We ran DFT (r2SCAN) on Ti3Cu3O in Fd-3m and found that its shear modulus is 82 GPa and its Young's modulus is 212 GPa.
We ran DFT-PBEsol on ordered Hf0.5Ti0.5Pt2Zn in P4/mmm and found that its shear modulus is 79 GPa and its Young's modulus is 210 GPa.
We ran DFT (r2SCAN) on TiW4Si3 in I4/mcm and found that its shear modulus is 116 GPa and its Young's modulus is 302 GPa.
When KMgBi in P4/nmm is calculated with r2SCAN+rVV10, the shear modulus is 15 GPa and the Young's modulus is 37 GPa.
We ran DFT (r2SCAN) on V2AlC MAX phase in P63/mmc and found that its shear modulus is 139 GPa and its Young's modulus is 333 GPa. In the lab, it shows a shear modulus of 116 GPa and a Young's modulus of 277 GPa (polycrystal, sound velocity).
We ran r2SCAN+rVV10 on Pb25Mg7Se8S24 in R3m and found that its shear modulus is 30 GPa and its Young's modulus is 76 GPa.
We ran DFT (r2SCAN) on BaLa4O6 in C2/m and found that its shear modulus is 44 GPa and its Young's modulus is 116 GPa.
We ran DFT (r2SCAN) on Hg2MoO4 in P2/c and found that its shear modulus is 10 GPa and its Young's modulus is 27 GPa.
We ran DFT (r2SCAN) on ordered Ga0.2Al0.8 in I4/m and found that its shear modulus is 30 GPa and its Young's modulus is 82 GPa.
We ran r2SCAN+U on Ag5NiCo3MnO10 in C2 and found that its shear modulus is 52 GPa and its Young's modulus is 141 GPa.
When CoAsO4 in Cmmm is calculated with DFT (r2SCAN), the shear modulus is 146 GPa and the Young's modulus is 369 GPa.
When Zn15Al4O20 in I-4 is calculated with DFT (r2SCAN), the shear modulus is 43 GPa and the Young's modulus is 116 GPa.
When LiMgPtAuSb2 in Pmm2 is calculated with r2SCAN+rVV10, the shear modulus is 31 GPa and the Young's modulus is 84 GPa.
When NiP4F12 in I-43m is calculated with r2SCAN+rVV10, the shear modulus is 3 GPa and the Young's modulus is 8 GPa.
We ran r2SCAN+rVV10 on LiHgTaS4 in I-4 and found that its shear modulus is 12 GPa and its Young's modulus is 31 GPa.
When Sn4O3S in R3 is calculated with r2SCAN+rVV10, the shear modulus is 18 GPa and the Young's modulus is 47 GPa.
When LiCa2NiN2 in P42/mnm is calculated with DFT (r2SCAN), the shear modulus is 44 GPa and the Young's modulus is 113 GPa.
When TaSi2 in I4/mmm is calculated with DFT-PBEsol, the shear modulus is 148 GPa and the Young's modulus is 353 GPa. When TaSi2 (P6222) is measured, the Young's modulus is 357 GPa. When TaSi2 (P6422) is measured, the shear modulus is 151 GPa (295 K, resonant ultrasound spectroscopy).
We ran DFT (r2SCAN) on MoGeSi in P4/nmm and found that its shear modulus is 141 GPa and its Young's modulus is 337 GPa.
We ran DFT (r2SCAN) on HfNb3C3N in P4/mmm and found that its shear modulus is 196 GPa and its Young's modulus is 477 GPa.
When LaTaO4 in P21/c is calculated with DFT (r2SCAN), the shear modulus is 65 GPa and the Young's modulus is 169 GPa.
When Ac2CuSbTe2Se3 in Pnma is calculated with DFT (r2SCAN), the shear modulus is 17 GPa and the Young's modulus is 46 GPa.
We ran r2SCAN+U on LiNiCr(PO4)2 in Pmn21 and found that its shear modulus is 81 GPa and its Young's modulus is 200 GPa.
We ran DFT (r2SCAN) on ordered W0.5Mo0.5O3 in R3 and found that its shear modulus is 26 GPa and its Young's modulus is 63 GPa.